DFT results

Y3CoInS7 (P63) by DFT-r2SCAN => largest spin moment on one atom 1.818 μB
Ca2Cu3PdGe2P2 (C2) by DFT-r2SCAN => energy of formation -0.63 eV/atom
CrTe2 (C2/m), parallel spin alignment by r2SCAN+SOC => net moment 0.85 μB/atom; vs observed: CrTe2 (P-3m1): saturation moment per atom = 0.5667 μB
Nb3Au (P4/nmm) by DFT-PBEsol => theoretical band gap 0.00 eV; vs observed: Nb3Au (A15, Pm-3n): band gap = 0 eV (a metal, no gap)